PBEsol predicts that geikielite (MgTiO3) (space group R-3) (at 2.5 GPa) (remark: without LO-TO splitting) has a highest zone-center phonon frequency of 712 cm-1. When MgTiO3 (R-3) at ambient pressure is measured, the highest zone-centre phonon is 714 cm⁻¹ (powder, 293 K, Raman spectroscopy). PBEsol gives CS3Zn (space group R-3c) (remark: without LO-TO splitting) a highest zone-center phonon frequency of 913 cm-1. PBEsol predicts that Al2InN4Sc (space group P4mm) (remark: without LO-TO splitting) has a highest zone-center phonon frequency of 759 cm-1. PBEsol predicts that In3GaN4 (space group P-4m2) (remark: without LO-TO splitting) has a highest zone-center phonon frequency of 603 cm-1. PBEsol gives rhombohedral LaOF (space group R-3m) (remark: without LO-TO splitting) a highest zone-center phonon frequency of 454 cm-1. PET-OMat-S+D3(BJ) (machine-learned potential) predicts that Al2GaP2Sb (space group I-4m2) (remark: without LO-TO splitting) has a highest zone-center phonon frequency of 416 cm-1. PET-OMAD-S (machine-learned potential) predicts that Al2InP2Sb (space group I-4m2) (remark: without LO-TO splitting) has a highest zone-center phonon frequency of 388 cm-1. PBEsol predicts that scheelite-type lead tungstate (remark: without LO-TO splitting) has a highest zone-center phonon frequency of 895 cm-1. Experiment gives PbWO4 (I41/a) a highest zone-centre phonon of 906 cm⁻¹ (scheelite, 300 K, Raman scattering). PBE+D3(BJ) gives CaO4Zn3 (space group P-43m) (remark: without LO-TO splitting) a highest zone-center phonon frequency of 514 cm-1. PBEsol predicts that InAlP2 (space group P3m1) (remark: without LO-TO splitting) has a highest zone-center phonon frequency of 410 cm-1. PBEsol gives fluorite cadmium fluoride (ε_biax = -1.6% in the (001) plane) (remark: without LO-TO splitting) a highest zone-center phonon frequency of 323 cm-1. Experimentally, unstrained CdF2 (Fm-3m) has a highest zone-centre phonon of 315 cm⁻¹ (300 K, Raman scattering). PET-MAD-S 1.6 (machine-learned potential) predicts that C2SiW (space group P3m1) (remark: without LO-TO splitting) has a highest zone-center phonon frequency of 789 cm-1. PET-OMat-S (machine-learned potential) gives CaMg2P2 (space group P-3m1) (remark: without LO-TO splitting) a highest zone-center phonon frequency of 317 cm-1. r2SCAN predicts that B2 PdCu (space group Pm-3m) (-1% uniaxial strain along [110]) (remark: without LO-TO splitting) has a highest zone-center phonon frequency of 218 cm-1. PET-OMAD-S (machine-learned potential) predicts that N2VW (space group P-6m2) (remark: without LO-TO splitting) has a highest zone-center phonon frequency of 597 cm-1. PBEsol gives YTaSe4 (space group P2/c) (remark: without LO-TO splitting) a highest zone-center phonon frequency of 264 cm-1.